Calculated properties

- La2NbAsO8 [I-4m2], -1% biaxial strain in the (100) plane: r²SCAN lattice parameter c 6.660 angstrom, calculated density 5.099 g/cm³, mean nearest-neighbour (NN) spacing 1.878 angstrom, shortest bond length from Nb to its first coordination sphere 1.839 angstrom, longest center-to-vertex distance in the Nb coordination polyhedron 1.841 angstrom, strain perpendicular to the (100) plane 0.633 %
- MgGeN2 [R-3m], -3% biaxial strain in the (10-10) plane: r²SCAN lattice parameter c 14.42 angstrom, calculated density 5.786 g/cm³, mean nearest-neighbour (NN) spacing 2.023 angstrom, shortest bond length from Mg to its first coordination sphere 2.129 angstrom, longest center-to-vertex distance in the Mg coordination polyhedron 2.176 angstrom, strain perpendicular to the (10-10) plane 1.370 % [lab value: unstrained MgGeN2 (Pna21): density = 4.41 g/cm³ (X-ray density, X-ray powder diffraction)]
- CsRbSeF6 [P3m1]: r²SCAN (remark: doubtful: two programs disagree under PBEsol) lattice parameter c 4.776 angstrom
- tetragonal SrTiO3 [I4/mcm], +1% uniaxial strain along [100]: r²SCAN lattice parameter c 7.805 angstrom, calculated density 5.086 g/cm³, mean nearest-neighbour (NN) spacing 2.103 angstrom, shortest bond length from Sr to its first coordination sphere 2.693 angstrom, longest center-to-vertex distance in the Sr coordination polyhedron 2.839 angstrom, mean lateral strain ε_lat -0.225 % [lab value: unstrained SrTiO3 (Pm-3m): density = 5.13 g/cm³ (specific gravity); unstrained SrTiO3 (tetragonal, I4/mcm): a = 5.51, c = 7.798 Å (below 105 K)]
- PtF4 [Fdd2]: GGA-PBEsol (remark: doubtful) lattice parameter c 5.893 angstrom [lab value: a = 9.284, b = 9.59, c = 5.712 Å (293 K, diffraction, on the paper's own axes)]
- NbWSiC3 [P3m1], -1.6% biaxial strain in the (10-10) plane: r²SCAN lattice parameter c 8.335 angstrom, calculated density 7.761 g/cm³, mean nearest-neighbour (NN) spacing 1.960 angstrom, shortest bond length from Nb to its first coordination sphere 2.040 angstrom, longest center-to-vertex distance in the Nb coordination polyhedron 2.067 angstrom, strain perpendicular to the (10-10) plane 1.200 %
- Ga4Al2P3As3 [P-4m2], +1.5% uniaxial strain along [100]: r²SCAN lattice parameter c 16.56 angstrom, calculated density 4.146 g/cm³, mean nearest-neighbour (NN) spacing 2.400 angstrom, shortest bond length from As to its first coordination sphere 2.437 angstrom, longest center-to-vertex distance in the As coordination polyhedron 2.451 angstrom, mean lateral strain ε_lat -0.342 %
- scheelite-type SrMoO4, +3% biaxial strain in the (100) plane: r²SCAN lattice parameter c 12.34 angstrom, calculated density 4.540 g/cm³, mean nearest-neighbour (NN) spacing 1.915 angstrom, shortest bond length from Mo to its first coordination sphere 1.773 angstrom, longest center-to-vertex distance in the Mo coordination polyhedron 1.779 angstrom, strain perpendicular to the (100) plane -2.716 % [lab value: unstrained SrMoO4 (scheelite, I41/a): a = 5.396, c = 12.023 Å (303 K, X-ray powder diffraction), density = 4.662 g/cm³]
- In4GaP3As2 [R3m], +1.5% uniaxial strain along [11-20]: r²SCAN lattice parameter c 51.11 angstrom, calculated density 4.948 g/cm³, mean nearest-neighbour (NN) spacing 2.531 angstrom, shortest bond length from Ga to its first coordination sphere 2.449 angstrom, longest center-to-vertex distance in the Ga coordination polyhedron 2.521 angstrom, mean lateral strain ε_lat -0.398 %
- VSbO5 [P4/nmm]: HSE06+D3 (remark: doubtful: two programs disagree under rVV10) lattice parameter c 4.263 angstrom
- TiSiC2 [P6_3mc], -4.5% biaxial strain in the (10-10) plane: r²SCAN lattice parameter c 9.900 angstrom, calculated density 3.765 g/cm³, mean nearest-neighbour (NN) spacing 1.874 angstrom, shortest bond length from Si to its first coordination sphere 1.835 angstrom, longest center-to-vertex distance in the Si coordination polyhedron 1.958 angstrom, strain perpendicular to the (10-10) plane 3.350 %
- LiF [I4/mmm]: r2SCAN+rVV10 (remark: doubtful: two programs disagree under rVV10) lattice parameter c 10.89 angstrom
- rhombohedral Sb, -1.5% biaxial strain in the (10-10) plane: r²SCAN lattice parameter c 11.45 angstrom, calculated density 6.513 g/cm³, mean nearest-neighbour (NN) spacing 2.905 angstrom, shortest bond length from Sb to its first coordination sphere 2.905 angstrom, longest center-to-vertex distance in the Sb coordination polyhedron 3.420 angstrom, strain perpendicular to the (10-10) plane 1.298 % [lab value: unstrained Sb (R-3m): a = 4.308, c = 11.274 Å (301 K, X-ray diffraction); unstrained Sb (antimony, A7 (arsenic type), R-3m): density = 6.7 g/cm³]
- Zr2Ag3 [P4/nmm], -1% biaxial strain in the (100) plane: r²SCAN lattice parameter c 15.48 angstrom, calculated density 8.735 g/cm³, mean nearest-neighbour (NN) spacing 2.898 angstrom, shortest bond length from Ag to its first coordination sphere 2.857 angstrom, longest center-to-vertex distance in the Ag coordination polyhedron 3.572 angstrom, strain perpendicular to the (100) plane 1.625 %
- Sr3Fe2PbO9 [P-3m1]: r²SCAN (remark: doubtful: two programs disagree under PBEsol) lattice parameter c 6.916 angstrom, avg. NN distance at the Sr site (12 neighbors) 2.805 angstrom
- Cu3AsTe4 [I-42m], +1% uniaxial strain along [100]: r²SCAN lattice parameter c 11.80 angstrom, calculated density 6.063 g/cm³, mean nearest-neighbour (NN) spacing 2.563 angstrom, shortest bond length from Cu to its first coordination sphere 2.540 angstrom, longest center-to-vertex distance in the Cu coordination polyhedron 2.565 angstrom, mean lateral strain ε_lat -0.376 %